Q: What does PET-OMat-S (machine-learned potential) give for Cu2InLuNi2 (P-4m2, tetragonal)?
A: The elastic stiffness constant C44 is 61.49 GPa, the Voigt-Reuss-Hill Poisson ratio ν_VRH is 0.312, the vL (polycrystal) is 4.319 km/s, the transverse wave speed cT in a polycrystalline solid is 2.258 km/s and the elastic-constant Debye temperature TD is 306.8 K.

Task: estimate the DFT (PBEsol) result for FeGeSn2Sr (I4mm, tetragonal) (remark: without LO-TO splitting).
Answer: highest Γ-point phonon frequency 296 cm⁻¹

Task: estimate the r²SCAN+rVV10 result for Ge2HfO6Sr (F-43m, cubic) (on the lattice of SrHfPb2O6) (remark: doubtful).
Answer: hole effective mass mh* harmonically averaged over directions 1.489 m₀

Task: estimate the r²SCAN-L result for Cu2MoPt3 (P4/mmm, tetragonal).
Answer: V/N 14.3 Å3/atom

Task: estimate the BEEF-vdW result for RuTiTaO6 (P42nm) (-1.5% biaxial strain in the (001) plane).
Answer: calculated bandgap 0.00 eV

Task: estimate the DD-PBE0 result for AgCNO (P21/m, monoclinic).
Answer: calculated Eg (direct) 5.517 eV

Task: estimate the rev-vdW-DF2 result for CSi4Sn (P3m1, trigonal) (-1% biaxial strain in the (0001) plane).
Answer: V/N 17.9 Å3/atom

Task: estimate the r2SCAN meta-GGA result for CuMn2GeO6 (R3).
Answer: net magnetization 0.10 μB per atom

Q: What does DFT (PBEsol) give for Pb3HgZn3S7 (R3m)?
A: The ΔEf is -0.44 eV atom⁻¹.

Task: estimate the r2SCAN meta-GGA result for CoNi3Sn2Y4 (Cm, monoclinic) (-0.5% biaxial strain in the (010) plane).
Answer: longest Sn–X distance (X = first-shell neighbor) 2.762 angstrom and lattice strain perpendicular to the (010) planes 0.580 %

Task: estimate the HSE06 hybrid DFT result for AsCu3Te4 (I-42m, tetragonal).
Answer: calculated bandgap 0.00 eV

Task: estimate the MACE-MPA-0 (machine-learned potential) result for V4WCr3N4 (Amm2).
Answer: frequency of the lowest Γ-point optical mode (negative values denote imaginary frequencies) 53.60 cm⁻¹

Task: estimate the r2SCAN meta-GGA result for ScTi2Cr3 (P4/mmm) (+1.2% biaxial strain in the (001) plane) (remark: doubtful).
Answer: density of states N(E) averaged over approximately EF ± 0.4 eV 0.752 states/eV per atom, spin polarization near the Fermi level -47.17 % and maximum spin magnetic moment on a single atom 3.442 μB

Task: estimate the HSE06+BSE result for neon (Fm-3m, cubic).
Answer: binding energy of the first direct exciton 3.975 eV, lowest optically allowed excitonic transition energy 10.68 eV and BSE refractive index at 589 nm 1.160
Experiment gives Ne (Fm-3m) an exciton binding of 4.22 eV (by optical transmission, on a film).

Q: What does GFN1-xTB (tight binding) give for 24R-SiC (R3m)?
A: The V/N is 11.3 Å3/atom.
As measured, it has a volume of 10.37 Å³/atom (24-layer polytype, diffraction).

Task: estimate the HSE06@PBE result for ordered In0.375Ga0.5Al0.125P (Pm, monoclinic) (+2.25% shear strain between [100] and [010]).
Answer: calculated bandgap 1.76 eV